We ran r2SCAN+rVV10 on Rb$_{2}$TlBiO$_{3}$ (P2$_{1}$3, No. 198) and found that its volume per atom is 23.3 A^3/atom. When NiSbAs (Cc, No. 9) is calculated with DFT (r2SCAN), the electronic dielectric constant is 26.80, the wavenumber of the lowest optical phonon at the Γ point is 62 cm-1 and the ω$_{max}$(Γ) with LO–TO splitting is 299 cm-1. When Sr2GaSbO6 (I4/m) is measured, the band gap is 3.52 eV (powder, 295 K, diffuse reflectance). When Sr$_{2}$GaSbO$_{6}$ (I4/m, No. 87) is calculated with hybrid DFT (HSE06), the calculated E$_{g}$ is 3.24 eV. When SnNbSe$_{2}$ (P$\bar{6}$m2, No. 187) is calculated with r2SCAN+rVV10, the volume per atom is 22.3 A^3/atom. When Li$_{2}$ThP$_{2}$ (P$\bar{3}$m1, No. 164) is calculated with hybrid DFT (HSE06), the calculated E$_{g}$ is 1.70 eV. We ran r2SCAN with spin-orbit coupling on ZnGaSnP$_{3}$ (Cm, No. 8) and found that its valley splitting at the valence band maximum (r2SCAN) is 0.000 meV. When BaCd$_{2}$In$_{2}$ (I4/mmm, No. 139) is calculated with DFT (r2SCAN), the solar absorptance of a flat surface is 36 %, the localised surface plasmon Q factor (−ε$_{1}$/ε$_{2}$) for 300 nm light is 0.72, the spectral reflectance at 300 nm is 59 %, the T$_{vis}$ (daylight, 10 nm thick film) is 31 % and the reflectance difference between polarizations at 300 nm is 4 points. We ran r2SCAN+rVV10 with independent particles and r2SCAN+rVV10's gap, where absorption reaches 1 per μm on NbS$_{2}$Cl$_{2}$ (C2/m, No. 12) and found that its photon energy at which the absorption coefficient reaches 1 μm⁻¹ is 2.24 eV. We ran r2SCAN+rVV10 on K2HfSe3 (P-31m) and found that its ΔE$_{f}$ is -1.54 eV atom⁻¹. When NbRuAs (F$\bar{4}$3m, No. 216) is calculated with r2SCAN, of the electrons alone, at long wavelengths, the refractive index n is 4.464 and the optical anisotropy Δn is 0.000. When CaAs$_{2}$O$_{6}$ (P$\bar{3}$1m, No. 162) is calculated with GW (G0W0 from r2SCAN), the calculated E$_{g}$ is 6.66 eV. We ran r2SCAN+rVV10 on CdIr$_{2}$Te$_{4}$ (Fd$\bar{3}$m, No. 227) and found that its wavenumber of the lowest optical phonon at the Γ point is 68 cm-1 and its highest vibrational frequency is 202 cm-1. When LiAl$_{2}$ (Fd$\bar{3}$m, No. 227) is calculated with DFT (r2SCAN), the spectral bandwidth of optical hyperbolicity is 0.00 eV, the C* is 6, the L* colour parameter is 87, the a* (CIE 1976 L*a*b*) is 1, the b* is 6 and the minimum ħω_p over polarizations is 6.16 eV. When GaSi2P (R3m) is calculated with G0W0 from r2SCAN, before the exciton, the calculated G0W0 band gap without excitonic effects is 1.65 eV. We ran r2SCAN+rVV10 on PdIn$_{2}$ (I4/mcm, No. 140) and found that its ħω_p (largest principal component) is 7.05 eV and its ħω_p,max − ħω_p,min is 1.19 eV. We ran r2SCAN+rVV10 on As$_{4}$Te$_{3}$S (C2/c, No. 15) and found that its volume per atom is 29.9 A^3/atom.